Simulation summary

We ran PBEsol on SnSi4C5 (space group R3m) and found that its lattice constant a is 3.177 Å and its lattice constant c is 39.24 Å.

We ran PBE on SnSi5C6(10-10) (space group P31m) (9.5 Å thin film) and found that its surface energy is 2.36 J/m2.

We ran r2SCAN on MnSO4 (space group Cmcm) and found that its lattice constant a is 5.280 Å, its lattice constant b is 8.050 Å, its density is 3.480 g/cm³, its mean distance to the nearest neighbour is 1.577 Å and its mean distance from S to its 4 nearest neighbours is 1.477 Å. Experimentally, it has a = 5.267, b = 8.046, c = 6.848 Å (diffraction, on the paper's own axes) and a density of 3.47 g/cm³ (α, X-ray density, from lattice constants).

When Au4Ag(001) (space group C2/m) (18.4 Å thin film) is calculated with PBEsol, the mean distance to the nearest neighbour is 2.838 Å, the distance between the film's outermost nuclei is 16.98 Å and the shortest distance between two atoms is 2.788 Å.

When the (001) surface of Ga2Al2GeO8 (space group C2/m) (7.6 Å film) is calculated with PBEsol, the electron affinity is 5.43 eV.

When WMoO4 (space group Cm) is calculated with PET-OMat-S+D3(BJ) (machine-learned potential), the shear modulus (Hill average) is 58.02 GPa, the Young's modulus (Hill average) is 146.6 GPa and the Poisson's ratio (Hill average) is 0.263.

When Si(C) in B1 hafnium monocarbide (on 1 of 27 sublattice sites) is calculated with PET-OMAD-S (machine-learned potential), the substitution energy is 2.79 eV.

When Ba2CaPbTi4O12 (space group I4/mmm) is calculated with PBEsol, the volume is 12.2 Å³/atom.

When GeSiO4(010) (space group Pmn21) (17.3 Å thin film) is calculated with r2SCAN, the ionization potential is 8.81 eV.

We ran LDA on FeCo2(11-20) (space group P-6m2) (3.7 Å thin film) and found that its magnetic moment is 2.11 μB/atom.

When Si2CGe (space group P-4m2) is calculated with r2SCAN, the lattice constant a is 3.484 Å and the lattice constant c is 9.935 Å.

We ran Stillinger-Weber (force field) on Zn3HgCd4Te8 (space group C2) and found that its transverse speed of sound in a polycrystal is 1.787 km/s and its elastic Debye temperature is 188.1 K.